Simulation summary

r²SCAN+rVV10 gives trigonal Bi2GaTe3Cl3 [P31m] a volume of 31.2 Å^3/atom.

DFT-r2SCAN predicts that orthorhombic Cs3RbTe2 [Pmc2_1] has a crystal density of 3.98 g/cm3, a formation energy ΔE_cp relative to the most competing phases of 3 meV per atom and a cohesive energy per atom of 2.46 eV per atom.

DFT-HSE06 predicts that cubic BaMg2F6 [Fm-3m] has a computed bandgap of 9.59 eV.

r²SCAN+rVV10 gives MgTeO3 [R-3] a volume of 14.6 Å^3/atom.

DFT-HSE06 gives cubic Cs2GeI6 [Fm-3m] a computed lowest direct bandgap of 0.60 eV, a crystal density of 4.47 g/cm3 and a formation energy ΔE_cp relative to the most competing phases of 70 meV per atom.

DFT-r2SCAN predicts that rhombohedral LiCu(CN)2 [R-3m] has a ΔH_f of -0.06 eV per atom.

DFT-r2SCAN gives antifluorite potassium chloroplatinate [Fm-3m] a bulk modulus B of 17 GPa.

DFT-PBE gives orthorhombic RbY2H7 [Cmmm] a net magnetic moment μ of 0.00 μ_B/atom.

r²SCAN+rVV10 gives trigonal copper aluminum sulfide (CuAlS2) [P3m1] a net magnetic moment μ of 0.00 μ_B/atom.

Experimentally, BN (F-43m) has a volume of 5.91 Å³/atom (diffraction). DFT-PBE predicts that BN [P63/mmc] has a volume of 11.7 Å^3/atom.

DFT-r2SCAN gives orthorhombic FeCoP [Pnma] an energy released upon reaction with solid S of 0.81 eV per atom.

DFT-r2SCAN gives full-Heusler Co2MnAl a volume of 11.3 Å^3/atom.

r²SCAN+rVV10 predicts that Rb2MnBr4 [I4/mmm] has a maximum magnetic moment on an individual atom of 4.43 Bohr magnetons, a magnetisation μ_0M of 0.00 T and an energy gain of the FM state over the most stable alternative spin configuration of -52 meV per magnetic atom.

DFT-r2SCAN predicts that cubic CuCoCr4S8 [F-43m] has a maximum magnetic moment on an individual atom of 2.68 Bohr magnetons, a magnetisation μ_0M of 0.40 T, a magnitude of the spin polarisation of the Fermi-level density of states of 76 % and an energy gain of the FM state over the most stable alternative spin configuration of -39 meV per magnetic atom.

DFT-HSE06 gives cubic Cs2TlBiF6 [Fm-3m] a ΔH_f of -2.47 eV per atom.

r²SCAN+rVV10 gives trigonal GaCrSe3 [P-3m1] (remark: the magnetic order is undecided) a net magnetic moment μ of 0.60 μ_B/atom.

DFT-r2SCAN gives monoclinic RbMnF4 [C2/c] (remark: the magnetic order is undecided) a net magnetic moment μ of 0.67 μ_B/atom.

DFT-PBEsol gives KEuTi2O6 [Cm] a Hubbard-I promotion energy of an f electron into empty conduction states of 8.2 eV.

DFT-r2SCAN gives tetragonal Mn4Os [I4/m] a ΔH_f of -0.06 eV per atom.

DFT-r2SCAN gives orthorhombic MgCoNi [Cmcm] a maximum magnetic moment on an individual atom of 1.84 Bohr magnetons, a magnetisation μ_0M of 0.62 T, a magnitude of the spin polarisation of the Fermi-level density of states of 45 % and an energy gain of the FM state over the most stable alternative spin configuration of 11 meV per magnetic atom.

DFT-r2SCAN predicts that monoclinic Na3Au(CO3)2 [C2/m] has a ΔH_f of -1.52 eV per atom.

DFT-r2SCAN predicts that tetragonal UGeAs [P4/nmm] has a ΔH_f of -0.66 eV per atom.

Experimentally, SrY2O4 (Pnma) has a volume of 14.58 Å³/atom (diffraction). r²SCAN+U predicts that cubic strontium yttrate (SrY2O4) [Fd-3m] has a volume of 16.7 Å^3/atom.

DFT-HSE06 predicts that triclinic Ag2TeBr4 [P-1] has a computed bandgap of 1.47 eV.